| crystal | symmetry | method | formation enthalpy [eV/atom] | experiment |
|---|---|---|---|---|
| LaIrAs | I41md, #109 | r²SCAN | -1.2 | - |
| BaSrAl4O8 | Imm2, #44 | r²SCAN | -3.3 | - |
| SrAl4O7 | Pmn21, #31 | r²SCAN | -3.2 | - |
| RbErO2 | R-3m, #166 | r²SCAN | -3.0 | - |
| Ba2ZnIrO6 | Fm-3m, #225 | r²SCAN | -2.0 | - |
| Sr2La2O5 | Cmce, #64 | r²SCAN | -3.3 | - |
| Cs2Ni3S4 | P63/mmc, #194 | r²SCAN+rVV10 | -0.9 | - |
| lanarkite (Pb2O(SO4)) | - | r²SCAN | -1.5 | formation enthalpy -280 kcal/mol (298 K) |
| CuMgO2 | Cmme, #67 | r²SCAN | -1.8 | - |
| Cs2ZrSe3 | Cmcm | r²SCAN+rVV10 | -1.6 | - |
| Sn3(PO4)F3 | R3, #146 | r²SCAN | -2.2 | - |
| SrPtTeO6 | P312, #149 | r²SCAN | -1.6 | - |
| CdSO4 | Cmcm, #63 | r²SCAN | -1.5 | CdSO4 (Pmn21): formation enthalpy -933.4 kJ/mol (single crystal, 298 K) |
| Cu2O(SeO3) | P21/c, #14 | r²SCAN | -0.8 | - |
| ilmenite NaSbO3 | R-3, #148 | r²SCAN | -1.8 | - |
| NbV3O10 | P-4m2 | r²SCAN+rVV10 | -2.5 | - |
| Ba6Y2W3O18 | R-3m | r²SCAN | -3.1 | - |
| GeTe2F12 | Pnnm | r²SCAN+rVV10 | -2.4 | - |
| Li2TiGeO5 | P4/nmm, #129 | r²SCAN | -2.5 | - |
| CoMn(PO4)2 | P21/m, #11 | r²SCAN+U | -2.1 | - |
| Cu2AlCrO4 | P-3m1, #164 | r²SCAN+U | -2.0 | - |
| SC16 GaAs | - | r²SCAN | -0.3 | GaAs (F-43m): formation enthalpy -71 kJ/mol (298 K) |
| PbFe3(PO4)(SO4)(OH)6 | R3m, #160 | r²SCAN+U | -1.6 | - |
| NaScSi2O6 pyroxene | - | r²SCAN | -3.2 | - |
| tetragonal YOCl | - | r²SCAN | -3.4 | formation enthalpy -1020 kJ/mol (powder, 298 K, oxide melt drop solution calorimetry) |
| CoGaTeO6 | P42nm | r²SCAN+U | -1.5 | - |
| CsKHfO3 | Cmcm | r²SCAN | -2.7 | - |
| Sr3Ni2O6 | R-3c, #167 | r²SCAN+U | -2.2 | - |
| Cr3Se3S | Cm, #8 | r²SCAN | -0.9 | - |
| skutterudite RhP3 | - | r²SCAN | -0.7 | - |
| KMnBr3 | Pnma | r²SCAN+U+rVV10 | -1.6 | - |
| TiVO4 | Cm, #8 | r²SCAN+U | -2.9 | - |